Simulation summary

BaGaSbO [#160]
functional: DFT-r2SCAN
effective hole mass m_h* along the direction of largest mass: 6.66 m_e
energy separation between the highest and second-highest valence bands at the VBM k-point: 0.00 eV
smallest splitting between the lowest and next conduction bands near the conduction band minimum: 2.33 eV
minimum VB1–VB2 splitting over states near the VBM: 0.00 eV
energy separation between the CBM and the opposite-spin conduction band edge: 0.00 eV
energy separation between the VBM and the opposite-spin valence band edge: 0.00 eV

LiIn3 [I4/mmm]
functional: DFT-r2SCAN
magnetic moment: 0.00 μB/atom

Ir3Pb7 [#229]
functional: DFT-r2SCAN
volume: 23.9 Å³/atom

RbIF2 [#166]
functional: r²SCAN+rVV10
calculated minimum direct band gap: 3.10 eV

Li6BaCu3 [#191]
functional: DFT-r2SCAN
energy relative to competing phases: 1 meV per atom
density of states at the Fermi level: 0.44 per eV per atom

HBO2 [#31]
functional: DFT-HSE06
volume: 6.4 Å³/atom
experiment: HBO2 (P21/c): volume 8.88 Å³/atom (diffraction)

RbGaSbH [P3m1], temperature: 300, bands: hse06, carriers: electrons, doping: 19
functional: AMSET (r²SCAN's bands fitted to HSE06's, with spin-orbit coupling)
Seebeck coefficient calculated with AMSET at 300 K and an electron concentration of 10¹⁹ cm⁻³: -92 μV/K
(S²σ)_max (n-type, T = 300 K, AMSET): 7.9 μW/(cm K²)
maximum figure of merit zT under electron doping at 300 K using an assumed lattice thermal conductivity: 0.20

LiBe2P2 [#164]
functional: DFT-r2SCAN
volume: 14.0 Å³/atom

NaH [#194], carriers: holes
functional: full matrix elements in PBEsol, on HSE06's bands
μ_p (full-matrix-element calculation): 11 cm²/(V s)

Li5MgSiP [P-6m2]
functional: time-dependent LDA
main peak position of the TDDFT energy-loss function: 13.0 eV

Na3YF6 [R3]
functional: DFT (LDA)
volume: 13.5 Å³/atom

Y2O2Se [I4/mmm]
functional: DFT-r2SCAN
heat of formation: -3.38 eV/atom

Y3Ru4Zn2Sn5 [#71]
functional: DFT-r2SCAN
volumetric mass density: 8.22 g cm⁻³
cohesive energy: 4.49 eV/atom
density of states at the Fermi level: 0.668 per eV per atom

Ti4InC3 [#166]
functional: DFT-PBEsol
minimum eigenvalue of the electron-phonon resistivity tensor ρ_e-ph at 300 K: 13.84 μΩ-cm
ratio of the resistivity along the least conductive direction to that along the most conductive: 1.95
Ziman resistivity ρ_e-ph at T = 77 K: 1.24 μΩ-cm
phonon-limited (1/ρ)(dρ/dT) at T = 300 K: 0.46 % per K
electron momentum relaxation time at 300 K (Drude model): 30.5 fs
DFT-PBEsol intraband plasma frequency: 3.12 eV

Ca3Mg3Te2O12 [#146]
functional: DFT-HSE06
calculated band gap: 4.77 eV

CeFeSi2 [#11], no spin
functional: DFT-r2SCAN
volume: 16.7 Å³/atom

Sr4GaGe3 [#25]
functional: DFT-r2SCAN
r2SCAN square-wire resistivity ρ (w = 8 nm, T = 300 K): 46.3 μΩ-cm

NaLi3I4 [Pca21]
functional: DFT-r2SCAN
volumetric mass density: 3.24 g cm⁻³
energy relative to competing phases: 21 meV per atom
cohesive energy: 2.75 eV/atom

Li8OF3 [R-3m]
functional: r²SCAN+rVV10, from the Fermi surface
average plasma frequency: 3.94 eV

Cs9Mo6Re5O40 [P1], no spin
functional: DFT-r2SCAN
volume: 20.8 Å³/atom

ordered Hg2AsI0.5Cl0.5 [#51]
functional: r²SCAN+D4, averaged at 300 K
average hole effective mass: 0.44 m_e

BrCl [Cmcm]
functional: r²SCAN+rVV10
volumetric mass density: 3.41 g cm⁻³
energy relative to competing phases: -10 meV per atom
cohesive energy: 1.53 eV/atom

NaAu2 [Fd-3m]
functional: DFT-r2SCAN
volume: 20.1 Å³/atom
experiment: volume 20.16 Å³/atom (diffraction)

ordered Sn0.75Si0.25O2 [#65]
functional: DFT-HSE06
heat of formation: -1.87 eV/atom

CeOsAsN [#129]
functional: DFT-r2SCAN
volume: 17.2 Å³/atom

KMnInAs2 [P3m1]
functional: DFT-r2SCAN
magnetic moment: 0.00 μB/atom

YCo3Ge2 [#191]
functional: PBE, from the Fermi surface
average plasma frequency: 3.85 eV

Cs4PtAu3 [#10]
functional: r²SCAN+rVV10
calculated band gap: 0.00 eV

Rb2HfBr6 [I4/m]
functional: r²SCAN+rVV10
frequency of the highest optical mode at q = 0 neglecting LO–TO splitting: 210 cm^-1
frequency of the most intense Raman mode in the 120–400 cm⁻¹ range: 210 cm^-1
dS/dΩ of the strongest Raman line within 120–400 cm⁻¹: 240.2 10⁻⁹ per cm and steradian
total Raman scattering efficiency in the 120–400 cm⁻¹ range (excluding LO modes): 240.7 10⁻⁹ per cm and steradian
area of the dominant Raman band in the 120–400 cm⁻¹ window normalised to the whole-spectrum area: 34 %

LuBeF5 [#24]
functional: DFT-r2SCAN
calculated minimum direct band gap: 7.44 eV

NiBe [#221]
functional: DFT-PBEsol
volumetric mass density: 6.52 g cm⁻³
density of states at the Fermi level: 0.57 per eV per atom
experiment: density 6.25 g/cm³ (B2)

AcTc2Si2 [#139]
functional: DFT-PBE
magnetic moment: 0.00 μB/atom